Q: What does DFT (r2SCAN) give for Li2NbBiSe6 (space group R-3) (at 1.5 gigapascals)?
A: The near-Fermi-level density of states (DOS, window half-width ≈ 0.2 eV) is 0.539 states/eV per atom.

Q: What does DFT (PBE) give for CuZr (space group Cm) (+3% (010) biaxial strain)?
A: The near-Fermi-level density of states (DOS, window half-width ≈ 0.2 eV) is 1.077 states/eV per atom, the total energy per atom referenced to zero strain is 14.06 meV per atom and the average in-plane stress (tensile positive) is 3.940 GPa.

Q: What does PET-OMat-S (machine-learned potential) give for GeSiN2O (space group Cm) (+1.5% (001) biaxial strain)?
A: The total energy per atom referenced to zero strain is 4.599 meV per atom and the average in-plane stress (tensile positive) is 4.099 GPa.

Q: What does rev-vdW-DF2 give for ordered Sn0.5Ge0.5Se (space group Pmc2_1) (-1% axial strain in the [100] direction) (remark: doubtful: the k-points may have missed a band edge, or a crossing of bands)?
A: The m_e* is 0.24 m₀.

Task: estimate the DFT (PBE) result for CaZnZr2O6 (space group P4/mmm) (remark: doubtful).
Answer: near-Fermi-level density of states (DOS, window half-width ≈ 0.2 eV) 0.117 states/eV per atom

Q: What does PET-OMAD-S (machine-learned potential) give for FeSi-type cobalt monosilicide?
A: The volume per atom is 10.5 Å^3/atom.

Q: What does PBE+D3(BJ) give for ordered Hf0.5Zr0.5Cl4 (space group P2)?
A: The volume per atom is 27.7 Å^3/atom.

Q: What does TPSS give for HfTaNbTiO8 (space group Cmm2)?
A: The total magnetic moment per atom is 0.17 Bohr magnetons per atom.

Q: What does r²SCAN+D3(BJ) give for ordered GaTe0.5Se0.5 (space group P-6m2)?
A: The calculated band-gap energy is 0.53 eV.
Measurements on GaTe0.5Se0.5 (alloy, monoclinic, C2/m) find a band gap of 1.8 eV (nanostructure, photoluminescence).

Task: estimate the GLLB-SC result for SrC2N2S2 (space group C2/c) (remark: doubtful).
Answer: m_e* 1.71 m₀

Task: estimate the r²SCAN+D3(BJ) result for Ca2SbTaO6 (space group I4/m).
Answer: m_e* 0.57 m₀

Q: What does DFT (LDA) give for GeSiO4 (space group Cc) (remark: doubtful: it includes the strain energy of another functional's geometry)?
A: The ΔH_f is -2.45 eV/atom.

Task: estimate the DFT (PBE) result for MnCdGa4 (space group I4/mcm).
Answer: largest atomic spin magnetic moment 2.780 Bohr magnetons

Q: What does DFT (PBE) give for Fe3Ni2 (space group P4/mmm) (+1.5% (100) biaxial strain)?
A: The c-axis length is 18.52 Å, the crystallographic density D_x is 8.107 g cm⁻³, the mean nearest-neighbour distance is 2.483 Å, the min. Ni–1NN distance is 2.483 Å, the maximum distance from Ni to its first-shell neighbors is 2.546 Å and the strain along the (100) plane normal is -0.697 %.

Task: estimate the DFT (PBE) result for CsCl-type NiMn (-1% (001) biaxial strain).
Answer: volume per atom 12.4 Å^3/atom
Experimentally, unstrained NiMn (Pm-3m) has a volume of 13.23 Å³/atom (diffraction).

Task: estimate the DFT (r2SCAN) result for PdPtS2 (space group P-3m1).
Answer: volume per atom 16.6 Å^3/atom

Task: estimate the DFT (PBEsol) result for AuInSe2 (space group P3m1).
Answer: volume per atom 27.6 Å^3/atom

Q: What does DFT (PBEsol) give for a sheet of GeBi2Te4 (+0.5% biaxial strain in its plane) (remark: doubtful)?
A: The valence band maximum below the vacuum level is 4.65 eV.

Q: What does DFT (PBEsol) give for defect chalcopyrite cadmium indium selenide?
A: The Hill-averaged shear modulus G_H is 15.48 GPa, the VRH Young's modulus is 39.43 GPa, the elastic constant C11 is 39.77 GPa, the elastic constant C12 is 21.85 GPa and the elastic constant C13 is 24.05 GPa.

Task: estimate the GFN1-xTB (tight binding) result for WMo2S6 (space group Cm) (+1.5% (001) biaxial strain).
Answer: calculated minimum direct band gap 0.970 eV

Q: What does DFT (PBEsol) give for ordered Cd0.5Zn0.5 (space group P-6m2)?
A: The near-Fermi-level density of states (DOS, window half-width ≈ 0.2 eV) is 0.264 states/eV per atom and the avg. Fermi velocity v_F is 12.66 10⁵ m/s.

Task: estimate the PET-MAD-S 1.6 (machine-learned potential) result for Pt2AgZn (space group Pmmm) (-1% (100) biaxial strain).
Answer: lowest ω_opt(Γ) (< 0 if imaginary) 76.06 cm^-1

Q: What does PBEsol+D3(BJ) give for ordered In0.5Ga0.5N (space group F-43m) (remark: doubtful: it includes the strain energy of another functional's geometry)?
A: The ΔH_f is -0.25 eV/atom.

Task: estimate the DFT (PBE) result for InScN2 (space group Pna21).
Answer: m_e* 0.55 m₀

Q: What does DFT (PBE) give for VMnSi3 (space group Cmcm)?
A: The ΔH_f is -0.03 eV/atom.

Q: What does PET-OMAD-S (machine-learned potential) give for ordered Ta0.25Nb0.75C (space group P-6m2)?
A: The lowest ω_opt(Γ) (< 0 if imaginary) is 124.9 cm^-1.

Task: estimate the DFT (PBE) result for GaP (space group F-43m) (on the lattice of GaAs).
Answer: Hill-averaged shear modulus G_H 42.75 GPa, VRH Young's modulus 95.10 GPa, elastic constant C11 86.10 GPa, elastic constant C12 18.25 GPa and elastic constant C44 49.91 GPa
When unstrained GaP (F-43m) is measured, the shear modulus is 56 GPa (polycrystal, 298 K), the Young's modulus is 140 GPa, the C11 is 141.2 GPa (single crystal, 300 K) and the C44 is 70.5 GPa (single crystal, 298 K). When unstrained GaP (cubic, F-43m) is measured, the C12 is 62 GPa.

Q: What does DFT (PBE) give for anatase-type tin dioxide (space group I4_1/amd)?
A: The lowest ω_opt(Γ) (< 0 if imaginary) is 141.6 cm^-1 and the ⟨ε_∞⟩ is 4.302.
As measured, SnO2 (rutile, P42/mnm) has an electronic permittivity of 4 (directional average).

Task: estimate the DFT (PBEsol) result for Pd2Pt6GeSi7 (space group Pm) (remark: doubtful: the result may have an error that comes from the set-up or the analysis).
Answer: average distance from the Pt site to its first coordination shell 2.655 Å

Q: What does PET-OMat-S (machine-learned potential) give for Pb2BiTaO6 (space group Amm2) (+3% (100) biaxial strain)?
A: The total energy per atom referenced to zero strain is 5.157 meV per atom and the average in-plane stress (tensile positive) is 1.428 GPa.

Q: What does PET-MAD-S 1.6 (machine-learned potential) give for MgLa4HgSe8 (space group I-4) (remark: without LO-TO splitting)?
A: The ω_max(Γ) is 203 cm^-1.

Q: What does PET-MAD-S 1.6 (machine-learned potential) give for HfTi4NbC6 (space group P3m1)?
A: The lowest ω_opt(Γ) (< 0 if imaginary) is 99.53 cm^-1.